{"compound": "Hf₂GaC", "space_group": "P6₃/mmc, hexagonal", "method": "HSE", "mean atomic volume [Å^3/atom]": 16.3}
{"compound": "Hf3ZrS8", "space_group": "P2/m", "method": "PET-OMat-S (machine-learned potential)", "mean atomic volume [Å^3/atom]": 22.4}
{"compound": "TaMo7", "space_group": "I4/mmm", "method": "optB88-vdW", "mean atomic volume [Å^3/atom]": 16.1}
{"compound": "Y2Pt2Sn", "space_group": "Immm", "method": "HSE", "mean atomic volume [Å^3/atom]": 21.8}
{"compound": "Y2AgAu3In2", "space_group": "P-4m2", "method": "HSE", "mean atomic volume [Å^3/atom]": 21.1}
{"compound": "Ag₂Cu₃Al₂", "space_group": "C2/m, monoclinic", "system": "-3% uniaxial strain parallel to [001]", "method": "vdW-DF", "mean atomic volume [Å^3/atom]": 15.3}
{"compound": "In₃Ga₄P₇", "space_group": "R3m, rhombohedral", "method": "GFN1-xTB (tight binding)", "mean atomic volume [Å^3/atom]": 23.8}
{"compound": "PTO", "space_group": "Imma, orthorhombic", "method": "r²SCAN", "mean atomic volume [Å^3/atom]": 12.2, "expt.": "PbTiO3 (P4mm): volume = 12.66 Å³/atom (90 K, diffraction)"}